DFT results

Within PBEsol, orthorhombic CsLiCu2Br4 (I222, orthorhombic) is found to have a hole mass (harmonic mean over directions) of 1.504 m_e, a shear modulus (Hill average) of 4.11 GPa, a Young's modulus (Hill average) of 10.87 GPa, a Poisson's ratio (Hill average) of 0.321, a longitudinal speed of sound in a polycrystal of 1.992 km/s and a transverse speed of sound in a polycrystal of 1.022 km/s.
Within r2SCAN, Hf substituting for Ag in chalcopyrite AgAlS2 (I-42d) (1 in 8) is found to have a theoretical widest gap near the Fermi level of 1.976 eV and a theoretical gap between filled and empty levels of 0.000 eV. Experimentally, AgAlS2 (I-42d) has a band gap of 3.19 eV (the energy of the direct band-edge exciton, at 300 K, by thermoreflectance spectroscopy, on a single crystal).
tetragonal PdPt2Si2 (P4/mbm, tetragonal) was studied in WC, where its density of states within about 0.4 eV of the Fermi level equals 0.181 states/eV per atom.
The (100) surface of YZn2Ga2 (I4/mmm) (10.1 Å film) was studied in PBEsol (remark: doubtful), where its density of states within about 0.2 eV of the Fermi level equals 0.527 states/eV per atom.
Within r2SCAN, the (11-20) surface of rhombohedral Mo2C (R-3m, rhombohedral) (7.4 Å thick film) is found to have a mean distance to the nearest neighbour of 2.054 Å, a distance between the film's outermost nuclei of 6.005 Å and a shortest distance between two atoms of 1.986 Å.
Within r2SCAN, the (0001) surface of rhombohedral Au3Al2 (R-3m, rhombohedral) (10.3 Å thick film) is found to have a mean distance to the nearest neighbour of 2.607 Å, a distance between the film's outermost nuclei of 7.734 Å and a shortest distance between two atoms of 2.590 Å.
The (100) surface of monoclinic MnAuO3 (P21/m, monoclinic) (8.9 Å thick film) was studied in PBEsol (remark: not the ground state; doubtful), where its work function equals 6.2 eV.
The (10-11) surface of rhombohedral Ir3Cu2 (R-3m, rhombohedral) (9.2 Å thick film) was studied in BLYP, where its work function equals 4.6 eV.
Within HISS, a neutral C interstitial in Mg2Rh4SnGe (P4/mmm) (32-atom cell) is found to have a density of states within about 0.4 eV of the Fermi level of 0.349 states/eV per atom.
Within r2SCAN, the (0001) surface of trigonal IrRhPd (P-3m1, trigonal) (13.3 Å thick film) is found to have a surface energy of 1.5 J/m2.
A neutral vacant selenium site (site 1 of 3) in monoclinic Cd3ZnSSe3 (Pm, monoclinic) (32-atom supercell, referenced to the pure elements) was studied in HSE06, where its defect formation energy equals 2.6 eV.
Cd substituting for Cu in CuSbF6 (P-31c) (1 in 6) was studied in LDA, where its density of states within about 0.4 eV of the Fermi level equals 0.169 states/eV per atom.
Platinum on the iridium site in orthorhombic YIrZn (Cmcm, orthorhombic) (1 in every 12 substituted) was studied in HSE06, where its density of states within about 0.4 eV of the Fermi level equals 0.382 states/eV per atom.
Within SevenNet-l3i5 (machine-learned potential), the (010) surface of monoclinic FeCoPt2 (Cm, monoclinic) (4.0 Å thick film) is found to have a surface energy of 1.9 J/m2.
tetragonal Ru2FeAl (P4/mmm, tetragonal) was studied in r2SCAN, where its density of states within about 0.4 eV of the Fermi level equals 0.589 states/eV per atom, its spin polarisation near the Fermi level equals 16.22 % and its largest spin moment on one atom equals 2.911 μB.
Within LDA, orthorhombic Ti2AgAl3 (Cmmm, orthorhombic) is found to have a volume of 15 Å³/atom.